Computed values

Formula; Space group; Case; Theory; Remark; Atomic volume [Å³ per atom]; experiment
Mg4ZnSe5; #160; -; r2SCAN; -; 25.5; -
GeSnSTe; #123; at 6 GPa; SCAN; -; 23.8; -
Y6P3As2Bi; #12; -; PET-OMat-S (machine-learned potential); -; 24.8; -
CdHgSe2; #115; -; PET-OMat-S (machine-learned potential); -; 30.4; -
barium diazide; #11; -; PBEsol; -; 15.8; -
CdZn4S2Se3; #44; -3% biaxial strain in the (100) plane; PBEsol+D3(BJ); -; 20.8; -
TiCoSi; #62; at 2 GPa; PBEsol; -; 12.5; -
tin antimonide; #53; -; HSE06; -; 28.0; SnSb (Fm-3m): volume = 28.79 Å³/atom (diffraction)
InBN2; #187; -; r²SCAN+rVV10; -; 15.0; -
carbon ditelluride; #136; at 3 GPa; LDA; doubtful: it relaxed to a cell whose proportions differ from the given one's by over 8%; 25.5; -
Ag2InGaS4; #121; -; MACE-MPA-0 (machine-learned potential); -; 23.7; -
AuCuBr6; R-3; -; PET-OMat-S (machine-learned potential); -; 28.5; -